Calculated properties

Within mBEEF, rhombohedral AlAu<sub>6</sub> (R-3) (under an applied pressure of 20 GPa) is found to have a 589 nm reflectivity of 77.90 %, an index of refraction at 589 nm of 0.879, a k (589 nm) of 3.518, an index of refraction at 193 nm of 1.765 and a k (193 nm) of 1.457.

Within r²SCAN+SOC, monoclinic In<sub>2</sub>ZnCa<sub>2</sub> (C2/m) is found to have a heat of formation of -0.48 eV atom⁻¹.

Experimentally, unstrained InPt4Ce (cubic, F-43m) has a band gap of 0 eV (a metal, no gap). cubic InPt<sub>4</sub>Ce (F-43m) (+2% equibiaxial strain in (001)) was studied in rev-vdW-DF2, where its theoretical electronic band gap equals 0.00 eV.

hexagonal tantalum carbide (P6<sub>3</sub>/mmc) (wurtzite-type initial configuration) was studied in WC (remark: doubtful: it includes the strain energy of another functional's geometry), where its relative energy (rocksalt phase = 0) equals 207.7 meV/atom.

Within DFT (PBEsol), orthorhombic Mn<sub>3</sub>C<sub>4</sub> (Immm) (lattice parameters set to Mn<sub>3</sub>B<sub>4</sub> values) is found to have a mean nearest-neighbour distance of 1.825 Å and an average first-shell bond length around the C site of 1.873 Å.

monoclinic Y<sub>2</sub>C<sub>3</sub>N<sub>6</sub> (C2/m) (-1% [010] uniaxial strain) was studied in hybrid DFT (HSE06), where its unit-cell edge length a equals 14.33 Å, its b-axis lattice constant equals 3.748 Å, its unit cell dimension c equals 5.211 Å, its mass density equals 3.554 g/cc, its mean nearest-neighbour distance equals 1.421 Å and its minimum distance from Y to its nearest neighbors equals 2.337 Å.

Within DFT (PBEsol), rhombohedral SnMo<sub>2</sub>B (R3m) is found to have a density of states N(E) averaged over approximately E<sub>F</sub> ± 0.2 eV of 0.651 states/eV per atom and a ⟨v<sub>F</sub>⟩ of 3.859 10⁵ m/s.

Within rVV10, monoclinic PtSnSSe<sub>3</sub> (Pm) (remark: without LO-TO splitting) is found to have a maximum zone-center phonon frequency (no LO-TO splitting) of 280 cm⁻¹.

tetragonal Pb<sub>2</sub>Sr<sub>3</sub>O<sub>7</sub> (I4/mmm) was studied in vdW-DF2, where its electron band mass equals 0.29 m₀.

Within DFT (PBEsol), monoclinic Cu<sub>2</sub>La<sub>2</sub>Ba<sub>2</sub>Se<sub>3</sub>S<sub>3</sub> (Pm) ((001) in-plane biaxial strain of +4.5%, no out-of-plane cell relaxation) is found to have a theoretical electronic band gap of 0.93 eV.

Within DFT (PBEsol), rhombohedral CrBaS<sub>2</sub>O<sub>8</sub> (R-3) is found to have a heat of formation of -1.88 eV atom⁻¹.

rhombohedral V<sub>6</sub>C<sub>3</sub>B (R3) was studied in hybrid DFT (HSE06) (remark: doubtful: it includes the strain energy of another functional's geometry), where its heat of formation equals -0.58 eV atom⁻¹.

tetragonal InCuSiTe<sub>4</sub> (I-4) was studied in DFT (r2SCAN), where its heat of formation equals -0.25 eV atom⁻¹.

Within DFT (PBEsol), hexagonal Zn<sub>3</sub>Pt<sub>2</sub>Ce (P6/mmm) is found to have a spin polarization near E<sub>F</sub> of 50.23 %.

Within DFT (r2SCAN), cubic WCaF<sub>6</sub> (Fm-3m) is found to have a heat of formation of -3.05 eV atom⁻¹.

Within DFT (PBEsol), tetragonal Zn<sub>4</sub>Ag<sub>4</sub>Pd (I4/mmm) is found to have a density of states N(E) averaged over approximately E<sub>F</sub> ± 0.2 eV of 0.312 states/eV per atom, a Voigt–Reuss–Hill shear modulus of 27.25 GPa, an aggregate Young's modulus Y (VRH) of 76.09 GPa, a C<sub>11</sub> of 156.4 GPa, a C<sub>12</sub> of 93.17 GPa and a C<sub>13</sub> of 117.9 GPa.

Within DFT (PBEsol), monoclinic Be<sub>4</sub>CdZn<sub>2</sub>STe<sub>6</sub> (Cm) is found to have an average volume per atom of 23.8 Å^3/atom.

tetragonal Nb<sub>6</sub>Ta (I4/mmm) was studied in DFT (PBEsol) (remark: without LO-TO splitting), where its maximum zone-center phonon frequency (no LO-TO splitting) equals 218 cm⁻¹.

Within PET-OMat-S+D3(BJ) (machine-learned potential), orthorhombic CdRb<sub>2</sub>CsF<sub>5</sub> (Immm) (-2.25% equibiaxial strain in (100)) is found to have an E(ε) − E(0) of 5.014 meV/atom and a mean biaxial stress (tension positive) of -1.752 GPa.

monoclinic Ni<sub>3</sub>PtGe<sub>4</sub> (Pm) (+1.5% [010] uniaxial strain) was studied in DFT (r2SCAN), where its maximum first-shell Pt–neighbour separation r<sub>max</sub> equals 2.908 Å and its average Poisson strain equals -0.535 %.

tetragonal WIrO<sub>4</sub> (I4<sub>1</sub>md) (-0.8% [100] uniaxial strain) was studied in DFT (PBEsol), where its average volume per atom equals 11.0 Å^3/atom.

Within hybrid DFT (HSE06), orthorhombic V<sub>6</sub>ZrHfGe<sub>4</sub> (Amm2) (+2.4% equibiaxial strain in (001)) is found to have a theoretical electronic band gap of 0.00 eV.

tetragonal Zn<sub>4</sub>RbAs<sub>3</sub> (P4/mmm) was studied in hybrid DFT (HSE06), where its heat of formation equals -0.39 eV atom⁻¹.

monoclinic SnZrAg<sub>2</sub>Y<sub>2</sub>S<sub>8</sub> (C2/m) was studied in DFT (PBEsol), where its heat of formation equals -1.21 eV atom⁻¹.

Within DFT (r2SCAN), cubic cesium tantalate (remark: doubtful) is found to have a directionally averaged hole effective mass (harmonic mean) of 0.620 m₀.

monoclinic Mo<sub>7</sub>W<sub>5</sub> (P2/m) was studied in DFT (PBEsol) (remark: without LO-TO splitting), where its maximum zone-center phonon frequency (no LO-TO splitting) equals 264 cm⁻¹.

Within r²SCAN+D3(BJ), tetragonal xenon difluoride (I4/mmm) (under an applied pressure of 8 GPa) (remark: without LO-TO splitting) is found to have a maximum zone-center phonon frequency (no LO-TO splitting) of 513 cm⁻¹.

tetragonal AlCdRh<sub>4</sub>Sc<sub>2</sub> (P4/mmm) was studied in DFT (PBEsol), where its lowest zone-centre optic mode frequency (negative when imaginary) equals 105.8 cm⁻¹.

NiGeS2 (P4/nmm) was studied in r²SCAN+rVV10, where its heat of formation equals -0.15 eV atom⁻¹.

In the lab, unstrained CuCNS (β, 2H, P63mc) shows a = 3.856, c = 10.97 Å (single crystal, X-ray diffraction). In the lab, unstrained CuCNS (phase not stated) shows a density of 2843 kg/m³ (298 K). β-CuCNS (P6<sub>3</sub>mc) (-1.6% [1-100] uniaxial strain) was studied in DFT (PBEsol), where its unit-cell edge length a equals 3.726 Å, its unit cell dimension c equals 10.88 Å, its mass density equals 3.052 g/cc, its mean nearest-neighbour distance equals 1.468 Å, its minimum distance from N to its nearest neighbors equals 1.175 Å and its maximum first-shell N–neighbour separation r<sub>max</sub> equals 1.175 Å.

In the lab, C3H6N6O5 (P21/c) at ambient pressure shows a volume of 9.64 Å³/atom (173 K, diffraction). Within HSE06+D3(BJ), monoclinic C<sub>3</sub>H<sub>6</sub>N<sub>6</sub>O<sub>5</sub> (P2<sub>1</sub>/c) (under an applied pressure of 3 GPa) is found to have an average volume per atom of 8.6 Å^3/atom.

orthorhombic Al<sub>4</sub>Ni<sub>2</sub>IrCu (Pmm2) was studied in DFT (r2SCAN), where its density of states N(E) averaged over approximately E<sub>F</sub> ± 0.2 eV equals 0.270 states/eV per atom.